Calculated properties

Calculations on CoNiGe2 (space group Pmn21) with PET-OMAD-S (machine-learned potential) yield an average volume per atom of 12.9 Å3/atom. With SevenNet-l3i5 (machine-learned potential), we obtain for Na2AuAgZn2 (space group P-6m2) (remark: doubtful: it relaxed to a cell whose proportions differ from the given one's by over 8%) a bulk modulus of 35 GPa. With GGA-PBEsol, we obtain for LaBN2 (space group P-1) a CBM effective mass of 1.50 m0. With HSE03, we obtain for NaBaHfBiO6 (space group F-43m) a computed smallest valence-to-conduction band gap at the same k-point of 2.909 eV. With PBE+D3(BJ), we obtain for VZrS2Se2 (space group P3m1) (on the lattice of HfZrS2Se2) a density of states within about 0.2 eV of the Fermi energy of 0.537 states/eV per atom, a spin polarization around the Fermi energy of 83.98 % and a maximum atom-resolved spin moment of 1.293 μB. Calculations on Cu3Sn (space group P63/mmc) (+1.5% uniaxial strain along [1-100]) with r2SCAN meta-GGA (remark: doubtful) yield a density of states within about 0.2 eV of the Fermi energy of 0.276 states/eV per atom. With vdW-DF-cx, we obtain for h-BN (space group P63/mmc) a computed band gap of 3.17 eV. Experiment gives it an optical gap of 5.9 eV (hexagonal (hBN), electron energy loss spectroscopy). Calculations on Zr3CN2 (space group P-3m1) (-2% biaxial strain in the (0001) plane) with GGA-PBEsol yield a density of states within about 0.2 eV of the Fermi energy of 0.286 states/eV per atom, a strain energy of 15.88 meV per atom and an average in-plane normal stress (+ tensile, − compressive) of -10.45 GPa. Calculations on BiPd (space group P21/c) with MACE-MPA-0 (machine-learned potential) yield a relative energy vs. the Cmc21 polymorph of -3.55 meV per atom. With MACE-MPA-0 (machine-learned potential), we obtain for InAlPAs (space group Pmm2) an average volume per atom of 24.8 Å3/atom. With GGA-PBEsol, we obtain for AuYTe2 (space group P3m1) (on the lattice of AuBiTe2) an average nearest-neighbor distance of 2.865 angstrom and an average of the 4 shortest interatomic distances from the Y site of 2.907 angstrom. Calculations on Si2CGe (space group R3m) with GGA-PBEsol yield an a-axis lattice constant of 3.395 angstrom, a c of 35.70 angstrom, a calculated density of 3.937 g/cc and an average nearest-neighbor distance of 2.055 angstrom. Calculations on Se (space group P3121) (+2% uniaxial strain along [11-20]) with PBE+D3(BJ) (remark: doubtful) yield a mean electronic dielectric constant ε∞ of 20.33 and a polarization-averaged long-wavelength refractive index of 4.509. Measurements on unstrained Se (P3121) find an electronic permittivity of 13.3 (along c, 298 K, crystalline). Measurements on unstrained Se (trigonal, class 32, P3121) find a refractive index of 2.737 (single crystal, at 1150 nm, in the basal plane). With GGA-PBEsol, we obtain for thortveitite-type Cd2As2O7 (space group C2/m) an a-axis lattice constant of 6.983 angstrom, a unit-cell edge length b of 9.097 angstrom, a c of 4.906 angstrom, a calculated density of 5.293 g/cc, an average nearest-neighbor distance of 1.800 angstrom and an angle β between the conventional lattice vectors a and c of 101.6 deg. As measured, Cd2As2O7 (C2/m) has a = 6.945, b = 9.037, c = 4.853 Å (X-ray diffraction, on the paper's own axes). With LAK, we obtain for ZrSeTe (space group P63mc) (remark: doubtful: it includes the strain energy of another functional's geometry) a formation energy per atom of -1.04 eV per atom. Calculations on NbP (space group I41md) with GGA-PBEsol (remark: without LO-TO splitting) yield a top zone-centre optical mode of 391 cm-1. In experiments on NbP (I41md), the highest zone-centre phonon is 389.2 cm⁻¹ (non-centrosymmetric body-centred tetragonal (NbAs type), single crystal, 300 K, polarized micro-Raman). Calculations on HfSiO4 (space group F-43m) (+1% biaxial strain in the (001) plane) with GGA-PBE yield an average volume per atom of 23.4 Å3/atom. Measurements on unstrained HfSiO4 (I41/amd) find a volume of 10.73 Å³/atom (diffraction). Calculations on IrPt2NiAl4 (space group Pmm2) with GGA-PBEsol yield a computed band gap of 0.00 eV. With GLLB-SC, we obtain for orthorhombic tridymite (SiO2) (space group C2221) (-1.5% uniaxial strain along [010]) a computed smallest valence-to-conduction band gap at the same k-point of 9.959 eV. In the lab, unstrained SiO2 (P42/mnm) shows an optical gap of 8.75 eV (single crystal, 290 K, optical absorption threshold). With PET-OMat-S+D3(BJ) (machine-learned potential), we obtain for ZrPCl (space group P3m1) a frequency of the lowest Γ-point optical mode (negative values denote imaginary frequencies) of 125.7 cm-1. Calculations on TiSiO4 (space group P63mc) (+0.5% biaxial strain in the (0001) plane) with GGA-PBEsol yield an average volume per atom of 20.9 Å3/atom. Calculations on MgCd2ZnO4 (space group Cm) (-1.5% uniaxial strain along [100]) with GGA-PBEsol yield an average volume per atom of 13.8 Å3/atom. With SevenNet-l3i5 (machine-learned potential), we obtain for PtSi (space group Fm-3m) a Hill shear modulus of 18.15 GPa, a VRH Young's modulus of 52.67 GPa and a relative energy vs. the Pnma polymorph of 282.8 meV per atom. Calculations on WMoCo2Al4 (space group Pmm2) (-0.5% biaxial strain in the (001) plane) with GGA-PBE (remark: not the ground state) yield a density of states within about 0.2 eV of the Fermi energy of 0.784 states/eV per atom, a spin polarization around the Fermi energy of 6.90 %, a maximum atom-resolved spin moment of 0.954 μB, a strain energy of 0.592 meV per atom and an average in-plane normal stress (+ tensile, − compressive) of -1.389 GPa.